DFT results

DFT-r2SCAN gives RuAgO4 (space group I41/a) a lattice constant a of 5.125 Å, a lattice constant c of 11.68 Å, a density of 5.907 g/cm³ and a mean distance to the nearest neighbour of 1.857 Å.
DFT-r2SCAN predicts that TaMoIr2Co4 (space group Amm2) has a lattice constant a of 4.231 Å, a lattice constant b of 5.329 Å and a lattice constant c of 9.127 Å.
DFT-r2SCAN predicts that wurtzite InP (space group P63mc) has a lattice constant a of 4.167 Å, a lattice constant c of 6.842 Å, a density of 4.706 g/cm³, a mean distance to the nearest neighbour of 2.554 Å and a mean distance from P to its 4 nearest neighbours of 2.556 Å. As measured, InP (P63mc) has a = 4.142, c = 6.801 Å (nanostructure, X-ray diffraction). As measured, InP (cubic, F-43m) has a density of 4.81 g/cm³ (300 K).
DFT-r2SCAN gives Pt substituting for Ag in AgTaS3 (space group Cmcm) (1 in 6) a lattice constant a of 3.385 Å, a lattice constant b of 14.03 Å, a lattice constant c of 7.755 Å, a mean distance from the doped site to its 2 nearest neighbours of 2.313 Å and a change in volume per atom of -1.143 %.
DFT-PBEsol gives L12 TmPt3 a lattice constant a of 4.041 Å, a density of 18.98 g/cm³, a mean distance to the nearest neighbour of 2.857 Å and a shortest distance between two atoms of 2.857 Å. Experiment gives it a = 4.042 Å (ordered Cu3Au type).
DFT-r2SCAN gives a F atom occupying a N lattice site in B1 YN (F doping level: 3.7%) a lattice constant a of 4.894 Å, a mean distance from the doped site to its 6 nearest neighbours of 2.566 Å and a change in volume per atom of -0.100 %.
DFT-r2SCAN gives a Si atom occupying a C lattice site in a sheet of CoC4N2H4Cl2 (1-in-8 replacement) a lattice constant a of 3.590 Å, a lattice constant b of 6.876 Å, a height between the outermost atoms of 5.067 Å, a mean distance from the doped site to its nearest neighbour of 1.458 Å and a change in area per atom of -0.439 %.
DFT-r2SCAN gives Ti2FePt (space group P4/mmm) a lattice constant a of 2.868 Å, a lattice constant c of 6.843 Å, a density of 10.22 g/cm³, a mean distance to the nearest neighbour of 2.594 Å and a shortest distance between two atoms of 2.530 Å.